optB88-vdW run on orthorhombic palladium diselenide (Pbca, No. 61) finished: cell volume per atom = 20.9 A^3/atom; vs experiment: volume = 21.20 Å³/atom (diffraction)